Simulation summary

When monoclinic Co$_{3}$Cu$_{2}$Ni in C2/m, No. 12 (same cell size and shape as Co$_{3}$Cu$_{2}$Al) is calculated with SOGGA11 (remark: doubtful: the average over energy may be far from the value at the Fermi level itself, and can even change the other way), the density of states within about 0.2 eV of the Fermi level is 1.161 states/eV per atom. When tetragonal CdSc$_{2}$CSn in P4/mmm, No. 123 is calculated with LDA (VWN), the density of states within about 0.2 eV of the Fermi level is 0.280 states/eV per atom. We ran LDA on orthorhombic Ta$_{3}$Pd in Cmmm, No. 65 (external pressure of 8 GPa) and found that its density of states within about 0.2 eV of the Fermi level is 0.890 states/eV per atom and its mean Fermi velocity is 4.295 10⁵ m/s. When C11b NbSi2 in I4/mmm is calculated with r2SCAN+SOC, the density of states within about 0.2 eV of the Fermi level is 0.286 states/eV per atom and the mean Fermi velocity is 7.340 10⁵ m/s. We ran PBEsol+U on tetragonal LaGd$_{2}$SnO in P4/mmm, No. 123 (remark: not the ground state) and found that its density of states within about 0.2 eV of the Fermi level is 0.801 states/eV per atom, its spin polarisation near the Fermi level is 18.71 % and its largest spin moment on one atom is 7.031 μB. When orthorhombic Nb$_{2}$C in Pnnm, No. 58 is calculated with r2SCAN, the density of states within about 0.2 eV of the Fermi level is 0.389 states/eV per atom. When tetragonal MoRu$_{2}$Ni in P4/mmm, No. 123 is calculated with OFR2, the density of states within about 0.2 eV of the Fermi level is 0.672 states/eV per atom and the mean Fermi velocity is 4.555 10⁵ m/s. When tetragonal Pd$_{4}$Cu$_{2}$InGa in I4/mmm, No. 139 is calculated with LAK, the density of states within about 0.2 eV of the Fermi level is 0.218 states/eV per atom. Experiment gives TaB2 (P6/mmm) a shear modulus of 228 GPa (powder) and a Young's modulus of 550 GPa. When hexagonal TaB$_{2}$ is calculated with PBEsol, the density of states within about 0.2 eV of the Fermi level is 0.326 states/eV per atom, the mean Fermi velocity is 8.903 10⁵ m/s, the shear modulus (Hill average) is 214.4 GPa, the Young's modulus (Hill average) is 525.7 GPa, the elastic constant C11 is 627.5 GPa and the elastic constant C12 is 151.0 GPa. We ran OFR2 on orthorhombic PtPdNiGa in Pmmm, No. 47 and found that its density of states within about 0.2 eV of the Fermi level is 0.725 states/eV per atom, its mean Fermi velocity is 3.001 10⁵ m/s, its spin polarisation near the Fermi level is -40.31 % and its largest spin moment on one atom is 0.539 μB. When rhombohedral Mn$_{7}$Co in R$\bar{3}$m, No. 166 is calculated with r2SCAN, the density of states within about 0.2 eV of the Fermi level is 0.718 states/eV per atom, the spin polarisation near the Fermi level is -55.78 %, the shear modulus (Hill average) is 48.09 GPa, the Young's modulus (Hill average) is 121.9 GPa, the elastic constant C11 is 181.4 GPa and the elastic constant C12 is 57.67 GPa. When monoclinic Y$_{3}$Co$_{2}$Sn$_{3}$ in C2/m, No. 12 (ε$_{biax}$ = -2.25% in the (001) plane) is calculated with PBEsol, the density of states within about 0.2 eV of the Fermi level is 0.673 states/eV per atom, the energy relative to the unstrained cell is 13.08 meV/atom and the mean in-plane stress, positive in tension is -4.357 GPa. We ran HSE06 on cubic YPtAu$_{4}$ in F$\bar{4}$3m, No. 216 and found that its density of states within about 0.2 eV of the Fermi level is 0.492 states/eV per atom. When cubic Sr$_{2}$FeZnO$_{6}$ in Fm$\bar{3}$m, No. 225 (external pressure of 6 GPa) is calculated with PBEsol, the density of states within about 0.2 eV of the Fermi level is 0.465 states/eV per atom, the spin polarisation near the Fermi level is -67.61 % and the largest spin moment on one atom is 2.293 μB. When orthorhombic Ni$_{2}$Pd$_{4}$Ge$_{3}$ in Amm2, No. 38 is calculated with SG4, the density of states within about 0.2 eV of the Fermi level is 0.322 states/eV per atom. We ran r2SCAN on tetragonal Au$_{5}$Al in P4/mmm, No. 123 and found that its density of states within about 0.2 eV of the Fermi level is 0.262 states/eV per atom. When rhombohedral Sn$_{2}$Te$_{3}$ in R$\bar{3}$m, No. 166 ((0001) biaxial strain, ε$_{∥}$ = +3.6%, ε$_{⊥}$ = 0) is calculated with rev-vdW-DF2, the density of states within about 0.2 eV of the Fermi level is 0.633 states/eV per atom and the mean in-plane stress, positive in tension is 2.535 GPa. We ran r2SCAN on cubic IrMn$_{7}$ in Fm$\bar{3}$m, No. 225 (-1% [001] uniaxial strain) and found that its density of states within about 0.2 eV of the Fermi level is 0.727 states/eV per atom, its spin polarisation near the Fermi level is -43.83 % and its largest spin moment on one atom is 3.804 μB. We ran PBEsol on Cu3Ga in Fm-3m and found that its density of states within about 0.2 eV of the Fermi level is 0.268 states/eV per atom and its mean Fermi velocity is 11.77 10⁵ m/s. When orthorhombic Ti$_{3}$Pd$_{2}$PtGe$_{2}$Si in Amm2, No. 38 (+3% uniaxial deformation along [001], cell otherwise fixed) is calculated with LDA, the density of states within about 0.2 eV of the Fermi level is 0.560 states/eV per atom. When Sc2ZrAs3 in I4/mmm (on the lattice of Sc2TiAs3) is calculated with HSE06, the density of states within about 0.2 eV of the Fermi level is 0.220 states/eV per atom. When Rh7Sn3 in C2/m (-3% uniaxial strain along [010]) is calculated with PBEsol, the density of states within about 0.2 eV of the Fermi level is 0.664 states/eV per atom, the energy relative to the unstrained cell is 7.766 meV/atom and the uniaxial stress, positive in tension is -5.158 GPa. We ran MN15-L on RbZrBr3 in P63/mmc and found that its density of states within about 0.2 eV of the Fermi level is 0.511 states/eV per atom. When orthorhombic Nb$_{8}$Mn in Fmmm, No. 69 (external pressure of 4 GPa) is calculated with r2SCAN, the density of states within about 0.2 eV of the Fermi level is 1.081 states/eV per atom.